DFT results

- MnFe5Ni6 (Cmmm): r2SCAN meta-GGA net magnetization 1.84 μB per atom
- tetragonal TiIr: DFT (PBEsol) average DOS within approximately ±0.2 eV of the Fermi level 0.978 states/eV per atom, average electron speed at the Fermi level 4.304 10⁵ m/s
- In₈As₇Sb (P4̄m2): DFT-LDA (remark: doubtful: it includes the strain energy of another functional's geometry) enthalpy of formation -0.20 eV per atom
- W₅Ni₄ (I4/mmm): vdW-DF3-opt1 average DOS within approximately ±0.2 eV of the Fermi level 0.767 states/eV per atom
- TiRhAuSn (F4̄3m): LAK average volume per atom 17.7 Å3/atom
- Zn3Si2GeP6 (C2): LAK theoretical lowest direct bandgap 1.332 eV
- Pb2Zn2SeTe3 (P-4m2), at 6 GPa: HSE06 hybrid DFT theoretical bandgap energy 0.00 eV
- Zn₆STe₅ (P3m1), under biaxial strain of +3% in the (101̄0) plane: r2SCAN meta-GGA average volume per atom 28.1 Å3/atom
- Pb₂CoTeO₆ (R3̄), uniaxial strain ε = +3.6% along [0001]: HSE06 hybrid DFT largest atomic spin magnetic moment 2.751 μ_B, strain energy per atom 7.655 meV atom⁻¹, uniaxial stress σ (positive in tension) 5.045 GPa [measured: Pb2CoTeO6 (P21/c): ordered moment 2.43 μB (for Co, at 5 K, by neutron diffraction, on a powder)]
- WPt5Pd2 (Fmmm): r2SCAN meta-GGA (remark: doubtful: it includes the strain energy of another functional's geometry) enthalpy of formation -0.18 eV per atom
- K₂NaSbO₄ (I4̄): HSE06 hybrid DFT (remark: doubtful: it relaxed to a cell whose proportions differ from the given one's by over 8%) enthalpy of formation -1.61 eV per atom
- CaPbTe₂ (P4/mmm): RPA@r2SCAN (remark: doubtful: it includes the strain energy of another functional's geometry) enthalpy of formation -1.16 eV per atom
- Rh (Fm3̄m), under biaxial strain of -1% in the (110) plane: HSE06 hybrid DFT average volume per atom 13.3 Å3/atom [measured: unstrained Rh (Fm-3m): volume 13.75 Å³/atom (diffraction)]
- LaBiS (P4/nmm), under biaxial strain of -1.6% in the (001) plane: r2SCAN meta-GGA lattice parameter a 4.229 Å, cell parameter along the c axis 9.204 Å, calculated density 7.667 g/cm3, mean distance to the closest neighbouring atom 2.927 Å, shortest Bi–neighbor distance in the first coordination shell 2.990 Å, largest Bi–ligand distance in the first coordination shell 2.990 Å
- C₅H₄P₂O₃Te₂ (P1̄): vdW-DF3-opt1 orientationally averaged effective hole mass (harmonic average) 1.259 m₀
- La₂Y₂PtCu₃ (Pmm2), 25% unlike-species pairs, Pmm2 ordering: DFT (PBEsol) average DOS within approximately ±0.4 eV of the Fermi level 0.869 states/eV per atom, E − E(Pmm2 order, 75% unlike pairs) 0.045 meV atom⁻¹